Calculated properties

We ran r2SCAN on RuLaGe2 in Pnma, No. 62 and found that its V_zz at the La nucleus is -4.14 ×10²¹ V/m², its EFG asymmetry parameter η at the La site is 0.48, its size of the La NMR quadrupolar coupling C_Q is 20.6 MHz, its highest NQR transition frequency for La is 4.31 MHz, its V_zz at the Ru nucleus is -4.37 ×10²¹ V/m² and its EFG asymmetry parameter η at the Ru site is 0.19.

We ran r2SCAN on Sc2Zn in Pnma and found that its Re(ε) at 633 nm is -2.7 and its dielectric loss factor ε″ at 633 nm wavelength is 15.

When TiCaCsCl6 in C2, No. 5 is calculated with r²SCAN+U+rVV10, the size of the Ca NMR quadrupolar coupling C_Q is 0.976 MHz, the highest NQR transition frequency for Ca is 0.208 MHz, the V_zz at the Ti nucleus is 8.73 ×10²¹ V/m², the EFG asymmetry parameter η at the Ti site is 0.06, the size of the Ti NMR quadrupolar coupling C_Q is 52.2 MHz and the highest NQR transition frequency for Ti is 11.2 MHz.

When ScAgZnIn in F-43m is calculated with r2SCAN, the reflectance at 450 nm is 52 %, the reflectance at 550 nm is 55 %, the reflectance at 633 nm is 64 % and the reflectance at 650 nm is 66 %.

We ran r²SCAN+rVV10 on C6H4Cl2CuN2 in P2_1/c, No. 14 and found that its effective mass of holes in the a direction is 1.4 mₑ.

We ran HSE06 on RuAlBaO6 in P312, No. 149 and found that its computed smallest direct band-gap energy E_g,dir is 1.79 eV.

We ran r2SCAN on BiInPt5 in P4/mmm, No. 123 and found that its Re(ε) at 633 nm is -9.4 and its dielectric loss factor ε″ at 633 nm wavelength is 31.

We ran r2SCAN on Ni3Mn in Cmmm, No. 65 and found that its Fermi-level DOS projected onto Mn 3d orbitals (per eV per Mn atom) is 0.24 and its Fermi-level DOS projected onto Ni 3d orbitals (per eV per Ni atom) is 0.70.

We ran r²SCAN+rVV10 on PtRbCsS2 in Imm2, No. 44 and found that its average volume per atom is 27.2 Å^3/atom.

We ran r²SCAN+rVV10 on KCsSiSe2S in C2/m, No. 12 and found that its effective mass m_n* for electrons 14° away from [101] is 0.70 mₑ, its electron effective mass along the b axis is 0.92 mₑ and its effective mass m_n* for electrons 9° away from [10−1] is 4.2 mₑ.

When BaAgAuIn in R3m is calculated with r2SCAN, the 5p-projected electron count per Ba site in the occupied bands is 6.0, the occupied Ba 5p band center relative to the Fermi level is -14.14 eV, the 4d-projected electron count per Ag site in the occupied bands is 9.8, the occupied Ag 4d band center relative to the Fermi level is -5.08 eV, the 5d-projected electron count per Au site in the occupied bands is 9.7 and the occupied Au 5d band center relative to the Fermi level is -4.62 eV.

We ran r2SCAN on Ga2PtLaGe in I4mm, No. 107 and found that its reflectance at 450 nm is 52 %, its reflectance at 550 nm is 56 %, its reflectance at 633 nm is 56 % and its reflectance at 650 nm is 55 %.

We ran r²SCAN+rVV10 on PuHgCs2Cl6 in Pmmn, No. 59 and found that its minimum plutonium–chlorine bond distance d_min is 2.59 Å, its minimum mercury–chlorine bond distance d_min is 3.28 Å and its minimum cesium–chlorine bond distance d_min is 3.51 Å.

We ran r²SCAN+U on IrAlCoO6 in P-31c, No. 163 and found that its modulus of the Co atomic spin moment with SO coupling is 2.62 Bohr magnetons and its modulus of the Ir atomic spin moment with SO coupling is 0.53 Bohr magnetons.

We ran r²SCAN+rVV10 on BaPbHgO2I2 in Cm and found that its avg. Bader vol. (Ba) is 25.6 Å³, its avg. Bader vol. (Pb) is 25.4 Å³, its avg. Bader vol. (Hg) is 23.0 Å³, its avg. Bader vol. (O) is 14.8 Å³ and its avg. Bader vol. (I) is 43.4 Å³.

We ran r2SCAN on HfZrTa2Sn2 in I4mm and found that its 5d-projected electron count per Hf site in the occupied bands is 3.1, its occupied Hf 5d band center relative to the Fermi level is -1.91 eV, its 4d-projected electron count per Zr site in the occupied bands is 3.1, its occupied Zr 4d band center relative to the Fermi level is -1.76 eV, its 5d-projected electron count per Ta site in the occupied bands is 4.1 and its occupied Ta 5d band center relative to the Fermi level is -1.89 eV.

We ran r2SCAN on Pd2ScY in P4/mmm, No. 123 and found that its minimum scandium–palladium bond distance d_min is 2.95 Å and its minimum yttrium–palladium bond distance d_min is 2.95 Å.

When CuPd8Sb2 in Immm, No. 71 is calculated with r2SCAN, the interband contribution to ε_2 at 0.5 eV is 58, the interband contribution to ε_2 at 0.75 eV is 48, the interband contribution to ε_2 at 1 eV is 51, the interband contribution to ε_2 at 1.25 eV is 35, the interband contribution to ε_2 at 1.5 eV is 25 and the interband contribution to ε_2 at 2 eV is 18.

When Y6Ge2SiSe3 in C2/m, No. 12 is calculated with r²SCAN+rVV10, the bulk resistivity times mean free path along the axis where the product is largest is 78.2 ×10⁻¹⁶ Ω m².

We ran r2SCAN on BiAg2TeO6 in R-3, No. 148 and found that its bulk resistivity times mean free path along the axis where the product is largest is 63.2 ×10⁻¹⁶ Ω m² and its transport spin polarisation is -12 %.

When DyTmO2CN2 in P3m1, No. 156 is calculated with r2SCAN (remark: 4f levels left out), the energy above the convex hull is 2 meV/atom and the mass per unit volume is 7.08 g cm⁻³.

When CuSrF6 in P-1, No. 2 is calculated with r2SCAN, the dE_g/dP is -6.1 meV/GPa, the computed derivative of the band gap with respect to ln V is 0.30 eV, the computed logarithmic volume derivative of the minimum direct bandgap is 0.00 eV, the relative change in magnetic moment per unit volumetric strain, (dM/M)/(dV/V) is -0.14 and the modulus of hydrostatic compression is 49.0 GPa.

When Al2VTi3 in P-3m1, No. 164 is calculated with r2SCAN, the rigidity modulus is 73.3 GPa, the tensile modulus is 181 GPa, the Poisson's ratio (μ) is 0.24, the mass per unit volume is 4.30 g cm⁻³, the modulus of hydrostatic compression is 115 GPa and the universal anisotropy index A^U is 0.37.

We ran r2SCAN on La5InGa4 in P4/mmm and found that its Re(ε) at 633 nm is -2.7 and its dielectric loss factor ε″ at 633 nm wavelength is 23.

We ran r2SCAN on SnIn2SiP4 in Fmm2, No. 42 and found that its bulk resistivity times mean free path along the axis where the product is largest is 265 ×10⁻¹⁶ Ω m².

When Hf4Te5S in C2/m, No. 12 is calculated with HSE06, the computed band gap including spin-orbit coupling is 0.00 eV.

We ran r²SCAN+rVV10 on C7H9BrCuN in C2/c, No. 15 and found that its hole effective mass along [001] is 2.7 mₑ.

When NdNiAl4 in Cmcm is calculated with r2SCAN (remark: metallic, and in good metals electrons carry most of the heat), the ratio of bulk modulus to shear modulus is 1.44, the longitudinal acoustic velocity is 6.11 km s⁻¹, the transverse sound velocity is 3.67 km s⁻¹, the Debye velocity is 4.06 km s⁻¹, the T_D is 464 K and the minimum lattice contribution to the thermal conductivity is 1.1 W/m-K.

When InPd2Sr5 in I4/mcm, No. 140 is calculated with r2SCAN, the CIE 1976 lightness is 79, the a* is -1, the CIELAB yellow-blue coordinate b* is 3 and the chroma (C*_ab) is 3.

We ran r2SCAN on hexagonal epsilon-NbN and found that its unscreened free-carrier plasma energy ħω_p is 2.44 eV, its lowest bulk plasmon energy is 14.83 eV, its solar absorptance α_s (opaque) is 56 %, its T_vis of a 10 nm film is 19 %, its width of the energy range where the principal components of Re ε differ in sign is 0.00 eV and its mean ε2 over 800–2500 nm (interband only, no Drude term) is 5.0. As measured, NbN (Fm-3m) has a plasma energy of 9.15 eV (film, Drude-Lorentz fit to a published dielectric function).

When Ti(SO4)2·2H2O in P21/c is calculated with r²SCAN+rVV10, the computed band gap is 2.85 eV.

When HfPtAu in I4mm is calculated with r2SCAN, the Re(ε) at 633 nm is 9.7 and the dielectric loss factor ε″ at 633 nm wavelength is 8.2.